DFT results

formula & symmetry & system & method & remark & result & measured \\
\hline
Pt$_3$Ni & P4/mmm & - & DFT-r2SCAN & - & ΔH$_f$ -0.10 eV atom⁻¹ & - \\
MoAu$_5$ & Cmmm & - & DFT-r2SCAN & not the ground state & ρ 17.00 g/cm3; mean NN distance 2.845 Å; unit-cell parameter a 4.289 Å; b lattice parameter 12.14 Å; lattice parameter c 4.054 Å; average of the 12 shortest interatomic distances from the Au site 2.924 Å & - \\
tau-manganese aluminum & - & - & DFT-r2SCAN & - & isotropic aggregate V$_P$ 6.788 km/s; transverse sound velocity v$_t$ of the polycrystalline aggregate 4.163 km/s; Debye temperature from elastic constants 575.5 K & - \\
AlB2-type chromium diboride & P6/mmm & +2% biaxial strain in the (0001) plane, other dimensions held & HSEsol & - & theoretical VBM–CBM gap 0.00 eV & unstrained CrB2 (P6/mmm): band gap 0 eV (a metal, no gap) \\
Pb2IrBiO6 & R-3 & - & DFT-r2SCAN & without LO-TO splitting & top zone-centre optical mode 633 cm^-1 & - \\
Hf2Ni12Si7 & P-3 & - & r2SCAN+rVV10 & - & ΔH$_f$ -0.64 eV atom⁻¹ & - \\
C14H16Cl2N2O6 & P-1 & at 1.5 GPa & evGW@r2SCAN & - & theoretical min. direct gap 4.571 eV & - \\
AuPd$_2$SnBi & P3m1 & - & SCAN+rVV10 & - & theoretical VBM–CBM gap 0.00 eV & - \\
NaCuZrSe3 & Cmcm & - & SevenNet-0 (machine-learned potential) & - & ΔH$_f$ -1.06 eV atom⁻¹ & - \\
V$_5$MnFe$_4$ & P4/mmm & +3% biaxial strain in the (001) plane & DFT-PBEsol & - & magnetic moment per atom 0.29 μ_B/atom & - \\
NiCu$_2$Sn$_4$ & R$\bar{3}$m & -4.5% biaxial strain in the (0001) plane & MS0 & - & theoretical VBM–CBM gap 0.00 eV & - \\
MnTe$_2$ (manganese ditelluride) & R$\bar{3}$m & -2.4% biaxial strain in the (0001) plane, other dimensions held & rev-vdW-DF2 & - & density of electronic states g(E) within roughly 0.2 eV on either side of the Fermi level 0.707 states/eV per atom; spin polarization P close to the Fermi level -26.87 %; largest local spin magnetic moment μ$_{spin}$ 2.726 μB; total energy per atom referenced to zero strain 7.974 meV atom⁻¹; ⟨σ$_∥$⟩ (tension positive) -2.065 GPa & unstrained MnTe2 (cubic, Pa-3): ordered moment 5 μB (for Mn, 4.2 K) \\
Ga5Al2Sb7 & I-4m2 & +2.4% uniaxial strain along [001], other dimensions held & DFT-r2SCAN & - & electron effective mass m* 0.04 mₑ & - \\
La$_2$ScFeO$_6$ & P$\bar{6}$m2 & - & MS2 & - & average volume per atom 18.0 Å3/atom & - \\
SnSi$_4$ & I$\bar{4}$m2 & - & DFT-HSE06 & - & theoretical min. direct gap 0.786 eV & - \\
GaAlNSb & P3m1 & - & r2SCAN+D3(BJ) & doubtful & Fermi velocity averaged over the Fermi surface 5.363 10⁵ m/s & - \\